First-principles data

2H-WSSe (P63mc, #186), +2% biaxial strain in the (0001) plane by PBE+D3(BJ) -> length of lattice vector a 3.279 Å, c-axis lattice parameter 12.35 Å, mass per unit volume 8.512 g/cc, mean NN distance 2.465 Å, shortest bond length from S to its first coordination sphere 2.426 Å, largest S–ligand distance in the first coordination shell 2.426 Å
FeNiSi2O6 (C2/c) by PBE+U -> length of lattice vector a 9.646 Å, length of lattice vector b 9.006 Å, c-axis lattice parameter 5.121 Å, conventional unit cell angle β 104.8 deg
Ti2Ni2AlSb (R3m, #160) by DFT-PBEsol -> length of lattice vector a 4.067 Å, c-axis lattice parameter 20.05 Å, mass per unit volume 6.277 g/cc, mean NN distance 2.437 Å, shortest bond length from Ti to its first coordination sphere 2.359 Å, largest Ti–ligand distance in the first coordination shell 2.950 Å
NaFeBO3 (C2/c, #15) by PBE+U -> length of lattice vector a 5.060 Å, length of lattice vector b 9.019 Å, c-axis lattice parameter 5.760 Å, conventional unit cell angle β 97.70 deg
Mo3ReS5Se3 (Pm, #6), +0.75% biaxial strain in the (001) plane by PBE+D3(BJ) -> length of lattice vector a 5.534 Å, length of lattice vector b 3.187 Å, c-axis lattice parameter 12.29 Å, mass per unit volume 6.673 g/cc, mean NN distance 2.432 Å, shortest bond length from Se to its first coordination sphere 2.519 Å
CaZn2NSb (Pmmm), at 3 GPa by DFT-PBEsol -> length of lattice vector a 3.255 Å, length of lattice vector b 4.885 Å, c-axis lattice parameter 5.278 Å, mass per unit volume 6.067 g/cc, mean NN distance 2.302 Å, shortest bond length from Ca to its first coordination sphere 2.442 Å
Li2VAlO4 (P2/m, #10) by DFT-PBE -> length of lattice vector a 5.089 Å, length of lattice vector b 2.843 Å, c-axis lattice parameter 5.135 Å, mass per unit volume 3.710 g/cc, mean NN distance 1.995 Å, conventional unit cell angle β 110.2 deg
ZrNCl (R-3m, #166) by r2SCAN+D3(BJ) -> length of lattice vector a 3.604 Å, c-axis lattice parameter 27.56 Å, mass per unit volume 4.521 g/cc, mean NN distance 2.336 Å, shortest bond length from N to its first coordination sphere 2.130 Å, largest N–ligand distance in the first coordination shell 2.167 Å; vs experiment: a = 3.605, c = 27.672 Å (single crystal, single-crystal X-ray diffraction)